Computed values

SrAs2O6 [P-31m, no. 162] was studied in MS2, where its mean atomic volume equals 12.6 Å3/atom.

In experiments on BP (F-43m), the smallest direct gap is 4.25 eV (film, photo- and electroreflectance). Within HSE06@PBE, cubic BP (under uniaxial strain of -3% in the [111] direction) is found to have a calculated minimum vertical band gap of 3.956 eV.

IrCo2Ni [P3m1, no. 156] was studied in DFT-PBE, where its net magnetic moment μ equals 1.07 μB per atom.

Within DFT-PBEsol, TiWO5 [Amm2, no. 38] is found to have an a-axis lattice constant of 3.753 Å, a b-axis length of 3.790 Å, a lattice parameter c of 12.67 Å, a density of 5.744 g/cc and an average nearest-neighbor distance ⟨dNN⟩ of 1.877 Å.